First-principles data

HSE06@PBE gives BAl3Sb4 (space group P-4m2, tetragonal) a calculated VBM–CBM gap of 0.80 eV. MACE-MPA-0 (machine-learned potential) predicts that Y2CuGa (space group P4/mmm) has a c44 of 43.66 GPa, a VRH Poisson's ratio of 0.276, a v_L (polycrystal) of 4.567 km s⁻¹, a shear sound speed (polycrystalline) of 2.539 km s⁻¹ and a θ_D^el of 299.7 K. DFT-PBEsol gives Bi2Se2Te (space group I4/mmm, tetragonal) a V/N of 29.4 Å^3/atom. When Bi2Se2Te (R-3m) is measured, the volume is 29.43 Å³/atom (diffraction). DFT (LDA) predicts that Mo2BSn (space group P63/mmc) has a density of states within about 0.2 eV of the Fermi energy of 0.688 states/eV per atom. TPSS gives CdLaAg2 (space group R-3m, rhombohedral) a ΔE_f of -0.24 eV atom⁻¹. DFT-r2SCAN predicts that Na2ScO6I (space group R-3, rhombohedral) has a V/N of 11.6 Å^3/atom. DFT-r2SCAN predicts that Ba2CdWO6 (space group I4/m) (remark: doubtful: two programs disagree under PBEsol) has a harmonic mean of the directional hole effective masses of 0.911 m0. PET-OMAD-S (machine-learned potential) gives wurtzite beryllium sulphide a V/N of 14.2 Å^3/atom.